With MACE-MPA-0+D3(BJ) (machine-learned potential), we obtain for rhombohedral ordered Sb2S1.5Te1.5 (#160) an incompressibility of 36 GPa. With PET-OMat-S (machine-learned potential), we obtain for trigonal CuCdZn2O4 (#156) a second-order elastic constant C44 of 23.59 GPa, a Poisson's ratio (Hill) of 0.388, a polycrystalline P-wave velocity of 5.113 km/s, a polycrystalline shear wave velocity of 2.186 km/s and a Debye characteristic temperature from elastic data of 310.5 K. With GGA-PBEsol, we obtain for HfZr3N4 (R-3m) (-2.25% uniaxial strain along [0001]) an average DOS within approximately ±0.2 eV of the Fermi level of 0.300 states/eV per atom and an axial stress under uniaxial loading (tensile positive) of -7.441 GPa. With MACE-MPA-0 (machine-learned potential), we obtain for tetragonal Sr4Sb2O (#139) (with the lattice vectors of Sr4As2O) (remark: without LO-TO splitting) a highest optical phonon frequency at Γ of 308 cm^-1. Calculations on monoclinic MgCdZn2Te4 (#8) with SevenNet-0 (machine-learned potential) (remark: without LO-TO splitting) yield a highest optical phonon frequency at Γ of 255 cm^-1. Calculations on Ti2Co2GeSi (Pmn21) with LDA yield an average DOS within approximately ±0.4 eV of the Fermi level of 0.804 states/eV per atom. With GGA-PBE, we obtain for LiZnB2 (P-6m2) (remark: without LO-TO splitting) a highest optical phonon frequency at Γ of 1291 cm^-1. Calculations on ZrTi3O8 (Immm) (+2% biaxial strain in the (001) plane) with PET-OMat-S (machine-learned potential) yield an energy relative to the unstrained structure of 15.18 meV atom⁻¹ and a mean biaxial stress (tension positive) of 10.34 GPa. Calculations on an ultrathin sheet of germanium(II) selenide (GeSe) (uniaxial strain εxx = +1.5%, x ∥ shortest lattice vector) with HSE yield an electron affinity of 3.27 eV. Calculations on GeSi3O8 (P3) (at 3 GPa) with r²SCAN yield a direction-averaged hole mass mh (harmonic mean) of 1.922 m₀. With GGA-PBEsol, we obtain for orthorhombic ZrPtSi2 (#31) a ΔHf of -0.80 eV/atom. With GGA-PBEsol, we obtain for hexagonal NbMoAl6 (#187) (at a pressure of 2.5 GPa) a unit cell dimension a of 5.519 Å, a c lattice constant of 4.558 Å, a calculated density of 4.844 g/cm^3, a mean NN distance of 2.746 Å and an avg. NN distance at the Al site (12 neighbors) of 2.769 Å. With GGA-PBE, we obtain for trigonal GaAl2N3 (#156) (ε_biax = +0.5% in the (0001) plane) a computed smallest direct gap of 3.044 eV. In the lab, GaAl2N3 (alloy, P63mc) shows a band gap of 4.87 eV (film, optical transmittance and reflectance). With LDA, we obtain for rhombohedral ordered W0.5Mo0.5 (#166) a cell volume per atom of 15.6 A^3/atom. With PW91, we obtain for monoclinic HfZrCoP (#11) a ΔHf of -0.93 eV/atom. With HSE06@PBE, we obtain for monoclinic TaNbO5 (#12) a computed E_gap of 3.66 eV.